Sr4NiRe2O12 (R-3m): calculated and measured properties

Volume: calculated: r2SCAN+U 12.42 Å³/atom; r2SCAN 12.37 Å³/atom | lab: 12.41 Å³/atom (diffraction)